Computed values

* ordered Ta₀.₅Nb₀.₅Al₃ (C2/m, #12): DFT (r2SCAN) volume 15.7 Å³/atom
* CaMgS2 (R-3m): PET-OMAD-S+D3(BJ) (machine-learned potential) volume 19.0 Å³/atom
* CaIrSi3 (I4mm): DFT (PBE) volume 17.7 Å³/atom
* Zr₂InC MAX phase, under uniaxial strain of -2% in the [0001] direction: DFT (PBEsol) volume 17.7 Å³/atom
* In₆GaSbAs₆ (R3m, #160), at 1 gigapascals: DFT (r2SCAN) volume 28.1 Å³/atom
* ordered W₀.₅Mo₀.₅Se₀.₅Te₁.₅ (P3m1, #156), biaxial ε∥ = -0.5%, (0001) plane: rev-vdW-DF2 volume 23.9 Å³/atom
* 15R-zinc sulphide (R3m, #160): DFT (PBEsol) volume 19.2 Å³/atom; vs lab value: volume 19.85 Å³/atom (15-layer polytype, diffraction)
* TaMoN₂ (P3̄m1, #164): MACE-MPA-0 (machine-learned potential) volume 10.5 Å³/atom
* TaSbO₅ (P1, #1), P1 site ordering, fraction of unlike pairs = 67%: SevenNet-l3i5 (machine-learned potential) volume 14.1 Å³/atom
* zinc-blende Sn₀.₅Ge₀.₅, at 6 gigapascals: CHGNet 0.3.0 (machine-learned potential) volume 26.8 Å³/atom
* Mo4SeS (P3m1): rev-vdW-DF2 volume 16.1 Å³/atom
* polar orthorhombic zirconium dioxide: PET-OMat-S (machine-learned potential) volume 11.6 Å³/atom; vs lab value: volume 11.28 Å³/atom (diffraction)